w-boron nitride, (11-20) facet, 8.9 Å film by DFT (PBEsol) → ionization potential (IP) 6.68 eV
ordered Cd0.6Zn0.4S0.6Se0.4 (space group R3m, rhombohedral), (11-20) facet, 4.0 Å film by AM05 → calculated electronic band gap 2.58 eV
InPt4Sb (space group C2/m, monoclinic) by DFT (PBEsol) → ΔEf -0.24 eV atom⁻¹
CdO (cadmium oxide) (space group Fm-3m, cubic), (0 0 1) facet, 7.1 Å film by DFT (PBE) (remark: doubtful: it includes the strain energy of another functional's geometry) → surface energy 0.45 J m⁻² [experiment: CdO (Fm-3m): mean surface energy 0.5 J/m² (rough surface enthalpy from heat of dissolution of powder, heat of solution calorimetry)]
ZrO2 (zirconia), slab model of the (001) surface, about 8 Å thick, with Se for the outermost O by DFT (PBE) → calculated min. direct gap 0.919 eV
HfTiO4 (space group P2/c), (001) surface, 5.1 Å film by DFT (PBE) → conduction band minimum below the vacuum level 3.88 eV
GaSrGeH (space group P3m1, trigonal), Bi substitutional on Sr, 1 in 9 by DFT (PBE) (remark: doubtful: it includes the strain energy of another functional's geometry) → ΔE_sub 3.75 eV
B2NP (space group P3m1, trigonal), Ge substitutional on P, 11.1% Ge by DFT (PBEsol) → a-axis length 2.870 Å, c-axis length 4.900 Å, avg. dopant–NN distance (4 neighbors) 1.968 Å, change in average atomic volume 0.523 %
NbHfCN (space group R3m, rhombohedral), (11-20) facet, 8.0 Å film by PET-OMAD-S (machine-learned potential) → surface energy 3.07 J m⁻²
Al5P3N2 (space group R3m, rhombohedral), (11-20) facet, 5.4 Å film by HSE06 hybrid DFT → conduction band minimum below the vacuum level 4.38 eV
ZrBr3Cl (space group P1, triclinic) by PBE+D3(BJ) → calculated electronic band gap 2.74 eV
Sn3SiGe3C (space group R3m, rhombohedral) by PET-OMat-S (machine-learned potential) → Hill shear modulus 32.01 GPa, Hill Young's modulus EH 81.46 GPa, maximum zone-centre vibrational frequency of the computational cell 550.8 1/cm, mixing enthalpy with respect to P-43m Sn3SiGe4 and P-43m Sn3SiC4 142.5 meV per atom, Poisson's ratio (Hill) 0.273, Vickers hardness HV from an empirical formula 4.833 GPa
In2NP (space group R3m, rhombohedral) by DFT-LDA → DOS within ~0.4 eV of EF 0.102 states/eV per atom
ZrSSe (space group P3m1), sheet, 1 layer by HSE06 hybrid DFT → calculated min. direct gap 2.044 eV
BaCaTi2O6 (space group Amm2), Pb substituting for Ba, 1 in 4 by rev-vdW-DF2 (remark: doubtful: it includes the strain energy of another functional's geometry) → ΔE_sub 4.19 eV
Ni3CoFe8Mn4 (space group I4mm, tetragonal) by DFT (PBEsol) → mean atomic volume 11.0 Å^3/atom
TiVGe2 (space group Immm, orthorhombic), (1 0 0) facet, 3.6 Å film by PET-MAD-S 1.6 (machine-learned potential) → surface energy 1.77 J m⁻²
Si4C (space group I-4m2), (100) surface, 3.5 Å film by DFT-LDA → calculated min. direct gap 0.435 eV
trigonal GST, Si substitutional on Sb, 1 in 8 by optB88-vdW (remark: doubtful: it includes the strain energy of another functional's geometry) → ΔE_sub 0.70 eV
GeSe2 (space group I-42d), (110) surface, 8.6 Å film by HSE06@PBE → calculated electronic band gap 2.42 eV [experiment: bulk GeSe2 (amorphous): optical gap 2.25 eV]
ordered Hf0.5Zr0.5O2 (space group Cmmm, orthorhombic) by HSE06@PBE → calculated electronic band gap 5.67 eV
Hf2CSi (space group Pmn21), (100) surface, 9.6 Å film by DFT (PBEsol) → E_vac − EF 4.10 eV
Ag3Au, slab model of the (0001) surface, about 10 Å thick by DFT-LDA → calculated electronic band gap 0.00 eV
CoMgO2 (space group Pmn21, orthorhombic) by PET-OMat-S (machine-learned potential) (remark: not the ground state) → mean atomic volume 12.3 Å^3/atom
NaO3 (space group I4/mcm) by PBE+D3(BJ) (remark: doubtful) → DOS within ~0.4 eV of EF 0.555 states/eV per atom
WSeTe, neutral W vacancy in a sheet, 36-atom cell by DFT (PBEsol) (remark: doubtful) → total spin moment ms of the cell 2.039 μ_B
TiSiGe (space group P2/c, monoclinic), (0 0 1) facet, 6.3 Å film by revPBE (remark: doubtful: it includes the strain energy of another functional's geometry) → surface energy 1.48 J m⁻²
PdTe2 (palladium ditelluride) (space group Pa-3, cubic), (0 0 1) facet, 16.7 Å film by DFT (PBE) → calculated electronic band gap 0.00 eV [experiment: bulk PdTe2 (P-3m1): band gap 0 eV (a metal, no gap)]
MoSeTe (space group Pm) by DFT-LDA → ΔEf -0.37 eV atom⁻¹
Y5In3O12 (space group P1) by r2SCAN+D3(BJ) → ΔEf -3.11 eV atom⁻¹
Ga4PAs3 (space group Amm2), Se substituting for As (site 1 of 2), under -1.5% of biaxial strain in the (001) plane, 1 in 12 by DFT (PBEsol) → calculated max. energy gap near EF 0.669 eV, calculated energy gap between occupied and unoccupied states 0.000 eV [experiment: Ga4PAs3 (alloy, F-43m): band gap 1.72 eV (film, photoluminescence)]
Na2ReBr6, sheet by r2SCAN meta-GGA → conduction band minimum below the vacuum level 4.91 eV